Computed values

According to DFT (PBE), KSbSe$_2$ (P2/c) has a volume of 34.6 Å³ per atom. Experiment gives KSbSe2 (P-1) a volume of 30.48 Å³/atom (diffraction). According to PET-OMat-S (machine-learned potential), the (11-20) surface of Li2CdSiGe2 (R3m) (4.3 Å film) has a surface energy of 0.39 J/m².